DFT-r2SCAN run on hcp cobalt metal finished: net magnetization = 1.70 μ_B/atom [experiment: saturation moment per atom 1.7 μB (0 K)]
DFT-PBE run on MnZn (Pm-3m) finished: net magnetization = 1.39 μ_B/atom
vdW-DF run on CsCl-type CoFe, (110) facet, 9.9 Å film finished: net magnetization = 2.27 μ_B/atom
r²SCAN+rVV10 run on TiCrI6 (R3), 2D slab, 2 layers finished: net magnetization = 0.50 μ_B/atom
DFT-PBE run on TiGaO3 (R3c) finished: net magnetization = 0.20 μ_B/atom
WC run on TaVNb2S8, 2D slab finished: net magnetization = 0.12 μ_B/atom
rev-vdW-DF2 run on VSe2 (vanadium(IV) selenide) (P-3m1), 2D slab, 4 layers (remark: not the ground state) finished: net magnetization = 0.02 μ_B/atom
DFT-PBE run on VNbO4 (I-4m2) finished: net magnetization = 0.31 μ_B/atom
DFT-HSE06 run on SrCu2B2O6 (I4/mcm) (remark: not the ground state) finished: net magnetization = 0.18 μ_B/atom
PBE+D3(BJ) run on SbVSe4 (P2/m), 2D slab, 1 layer finished: net magnetization = 0.12 μ_B/atom
DFT-PBE run on Cu2MnSnS4 (copper manganese tin sulfide) (Fmm2) finished: net magnetization = 0.61 μ_B/atom [experiment: Cu2MnSnS4 (I-42m): saturation moment per atom 0.5875 μB (in a saturating field, 1.4 K, vibrating-sample magnetometry)]
DFT-HSE06 run on MgCdCu2O4 (Pm) finished: net magnetization = 0.25 μ_B/atom
DFT-PBEsol run on Cu3Au-type MnPt3, (111) facet, 8.9 Å film finished: net magnetization = 1.09 μ_B/atom
DFT-PBEsol run on CsCl-type SmCd (Pm-3m), (110) surface, 5.4 Å film finished: net magnetization = 3.13 μ_B/atom
DFT-PBE run on perovskite calcium ruthenium trioxide finished: net magnetization = 0.33 μ_B/atom
DFT-PBE run on Mn2IrPt (C2/m) (remark: not the ground state) finished: net magnetization = 0.88 μ_B/atom